[DFT (r2SCAN)] Ta2Hf (P6_3/mmc): interband ε2 (0.5 eV) = 102, interband ε2 (0.75 eV) = 53, interband ε2 (1 eV) = 40, interband ε2 (1.25 eV) = 37, interband ε2 (1.5 eV) = 26, interband ε2 (2 eV) = 27
[DFT (r2SCAN)] CaCO3 (Pnma): mean electron mass = 1.40 electron masses
[DFT (r2SCAN)] Bi3NaO4I2 (Amm2): mean electron mass = 0.58 electron masses
[r2SCAN+rVV10] Rb2LiLuCl6 (Fm-3m): band centre from the valence band top (filled shells, Cl 3p) = -1.27 eV
[DFT (r2SCAN)] CmZn3As3 (R-3): band centre from the valence band top (filled shells, As 4s) = -11.04 eV, electrons per atom (filled shells, As 4p) = 4.3, band centre from the valence band top (filled shells, As 4p) = -2.84 eV
[DFT (r2SCAN)] LuMn2Si2 (I4/mmm): absorption of a small sphere in water (400 to 700 nm) = 15 μm²/μm³, absorption of a small sphere in water (700 to 1350 nm) = 5.0 μm²/μm³
[DFT (r2SCAN)] SrMnAs2 (P4/nmm): field gradient Vzz (Sr) = -2.08 ×10²¹ V/m², field gradient's asymmetry (Sr) = 0.00, quadrupole coupling size (Sr) = 15.3 MHz, highest NQR line (Sr) = 2.55 MHz, field gradient Vzz (Mn) = 1.71 ×10²¹ V/m², field gradient's asymmetry (Mn) = 0.00
[DFT (r2SCAN)] Au4PdSr2Ge3 (P-4m2): absorption of a small sphere in water (400 to 700 nm) = 22 μm²/μm³, absorption of a small sphere in water (700 to 1350 nm) = 8.0 μm²/μm³
[DFT (r2SCAN)] Yb3PbO (Pm-3m): electrons per atom (filled shells, Yb 5d) = 1.4, band centre from the Fermi level (filled shells, Yb 5d) = -3.50 eV, electrons per atom (filled shells, Yb 4f) = 13.8, band centre from the Fermi level (filled shells, Yb 4f) = -0.28 eV, electrons per atom (filled shells, Pb 6s) = 1.2, band centre from the Fermi level (filled shells, Pb 6s) = -9.12 eV
[r2SCAN+U] NaGeWO5 (C2/c): energy of formation = -2.08 eV per atom
[r2SCAN+rVV10] NbAgRbBr6 (P-31c): mean Bader basin volume (Rb) = 29.5 Å³, mean Bader basin volume (Ag) = 20.4 Å³, mean Bader basin volume (Nb) = 13.5 Å³, mean Bader basin volume (Br) = 39.2 Å³
[DFT (r2SCAN)] SnTl3Ca4 (P4/mmm): electrons per atom (filled shells, Tl 6s) = 1.7, band centre from the Fermi level (filled shells, Tl 6s) = -6.64 eV, electrons per atom (filled shells, Tl 6p) = 2.6, band centre from the Fermi level (filled shells, Tl 6p) = -1.55 eV, electrons per atom (filled shells, Sn 5s) = 1.7, band centre from the Fermi level (filled shells, Sn 5s) = -7.28 eV
[r2SCAN+U+rVV10] Fe2Cl13 (P-1): nearest neighbours (Cl–Cl) = 1.99 Å, nearest neighbours (Fe–Cl) = 2.14 Å
[GW (G0W0 from r2SCAN)] In2TeS2 (I4_1md): computed least direct gap = 2.99 eV, quasiparticle weight at valence top = 0.76, quasiparticle weight at conduction bottom = 0.80, computed band gap with spin-orbit coupling = 2.88 eV, computed least direct gap with spin-orbit coupling = 2.88 eV
[DFT (r2SCAN)] Al2AuAgLa (I-4m2): plasma frequency = 5.25 eV, rms Fermi velocity = 6.47 ×10⁵ m/s, resistivity times mean free path = 12.5 ×10⁻¹⁶ Ω m², lowest plasma frequency = 5.07 eV, highest plasma frequency = 5.59 eV, resistivity times mean free path along best axis = 10.8 ×10⁻¹⁶ Ω m²
[DFT (r2SCAN)] Ca2H3B5O11 (C2): mean electron mass = 0.62 electron masses
[r2SCAN+U] pyrochlore V2Tm2O7: mean Bader basin volume (Tm) = 11.8 Å³, mean Bader basin volume (V) = 6.9 Å³, mean Bader basin volume (O) = 12.0 Å³
[DFT (r2SCAN)] Al3NaFr2F12 (R-3m): mean Bader charge (Fr) = 0.96 e, mean Bader charge (Na) = 0.91 e, mean Bader charge (Al) = 2.64 e, mean Bader charge (F) = -0.90 e
[DFT (r2SCAN)] Pa2PbO6 (P-3m1): electrons per atom (filled shells, Pb 6s) = 1.9, band centre from the valence band top (filled shells, Pb 6s) = -5.09 eV, electrons per atom (filled shells, Pb 6p) = 0.8, band centre from the valence band top (filled shells, Pb 6p) = -3.32 eV, electrons per atom (filled shells, Pa 6d) = 1.5, band centre from the valence band top (filled shells, Pa 6d) = -3.93 eV
[DFT (r2SCAN)] Ga3Ir4Mn (I4/mmm): computed band gap = 0.00 eV
[DFT (r2SCAN)] Ni4La2Ge3P (P-4m2): electrons per atom (filled shells, La 5d) = 2.3, band centre from the Fermi level (filled shells, La 5d) = -2.97 eV, electrons per atom (filled shells, La 4f) = 0.2, band centre from the Fermi level (filled shells, La 4f) = -1.96 eV, electrons per atom (filled shells, Ni 3d) = 8.8, band centre from the Fermi level (filled shells, Ni 3d) = -2.06 eV
[DFT (r2SCAN)] Y4NiAl12 (Im-3m): field gradient Vzz (Y) = 4.11 ×10²¹ V/m², field gradient's asymmetry (Y) = 0.00, field gradient Vzz (Ni) = 0.00 ×10²¹ V/m²
[r2SCAN+rVV10] protactinium(V) bromide (PaBr5) (P2_1/c): energy of formation = -1.56 eV per atom [measured: formation enthalpy = -864.9 kJ/mol (298 K, solution calorimetry)]
[DFT (r2SCAN)] AuRh2Pu (P4/mmm): sizes of spin moments (with spin-orbit coupling, Pu) = 3.98 μB, sizes of spin moments (with spin-orbit coupling, Rh) = 0.27 μB, net spin moment (with spin-orbit coupling) = 3.67 μB per formula unit